Calculated properties

[HSE06] cadmium beryllium telluride CdBe4Te5 (I-4m2, no. 119): calculated minimum vertical gap between the valence and conduction bands = 2.48 eV
[r²SCAN] Hg4P2Se3 (P222_1, no. 17): magnetic moment per atom = 0.00 μ_B/atom
[r²SCAN] lithium actinium silver oxide LiAc2AgO4 (P4/mmm, no. 123), (1 1 0) slab (remark: may be polar): surface energy γ = 1.47 J m-2
[G0W0@r²SCAN (with r²SCAN's spin-orbit coupling added)] LiMgTaO4 (P4122): calculated direct bandgap Eg,dir (G0W0 with SOC) = 7.11 eV, lowest direct bandgap relative to the fundamental bandgap (one-shot GW with spin-orbit interaction) = 0.03 eV
[r²SCAN+U] nickel manganese oxide Ni9MnO10 (C2/m, no. 12): largest atom-resolved magnetic moment = 4.18 μB, μ0M = 0.19 T, magnetic energy difference ΔE = E_other − EFM (lowest-energy other order) = -102 meV per magnetic atom
[r²SCAN] B4C32Na3 (P2/m, no. 10): magnetic moment per atom = 0.00 μ_B/atom
[HSEsol] Li7MgCd4AlGe3O16 (P1): magnetic moment per atom = 0.00 μ_B/atom
[r²SCAN+rVV10] yttrium bismuth oxide Y2BiO2 (I4/mmm, no. 139): average volume per atom = 19.9 Å³ per atom
[r²SCAN+rVV10] Ge3Hf2Sb2TeZr (P4/nmm, no. 129): formation energy from the elements = -0.66 eV per atom
[r²SCAN+rVV10] Al7As7Ga6MoNSb6 (R3, no. 146): compression modulus = 69 GPa
[r²SCAN] (2 1 1)-oriented intermetallic VPt8 surface (I4/mmm, no. 139): vacuum work function = 5.08 eV
[HSE06] H2MgRa2S2 (P-4m2, no. 115): calculated minimum vertical gap between the valence and conduction bands = 3.71 eV, calculated fundamental gap including spin–orbit effects = 3.49 eV, ρ_calc = 5.37 g/cm^3, signed distance to the hull of all other phases (positive above) = 123 meV per atom
[r²SCAN] AsNbO4 (P2_1/c, no. 14): shear modulus = 42 GPa, elastic modulus = 103 GPa
[HSE06] cesium lithium hafnium selenide CsLiHfSe3 (Cmcm, no. 63): calculated minimum vertical gap between the valence and conduction bands = 1.94 eV, calculated fundamental gap including spin–orbit effects = 1.76 eV
[HSE06] lead molybdenum sulfide Pb15MoS16 (I4/mmm, no. 139): calculated energy band gap = 0.00 eV
[HSEsol] calcium zinc nitride Ca2ZnN2 (I4/mmm, no. 139): calculated minimum vertical gap between the valence and conduction bands = 1.98 eV, ρ_calc = 3.69 g/cm^3, signed distance to the hull of all other phases (positive above) = -85 meV per atom [lab value: smallest direct gap 1.9 eV (crystalline Ca2ZnN2, powder)]